Simulation summary

Calculations on HfFe2Si (Cmcm) with r2SCAN yield a cell volume per atom of 14.1 Å^3/atom.

With r²SCAN+U, we obtain for BaZnMnF7 (P21/c) a cell volume per atom of 13.3 Å^3/atom.

With r²SCAN+U, we obtain for U2Rb2CsO7 (Cmcm) a cell volume per atom of 18.2 Å^3/atom.

With r²SCAN+rVV10, we obtain for C20H22O6 (C2) a cell volume per atom of 8.3 Å^3/atom. Measurements on it find a volume of 8.90 Å³/atom (293 K, diffraction).

Calculations on ScCuRbTe3 (Cmcm) with r²SCAN+rVV10 yield a cell volume per atom of 30.3 Å^3/atom.

With r2SCAN, we obtain for InZn3Sr2 (Fmmm) a cell volume per atom of 26.6 Å^3/atom.

With r²SCAN+rVV10, we obtain for Tl3HoI6 (C2) a cell volume per atom of 44.0 Å^3/atom.

Calculations on Zn2Ni3Nb (P4/mmm) with r2SCAN yield a cell volume per atom of 12.4 Å^3/atom.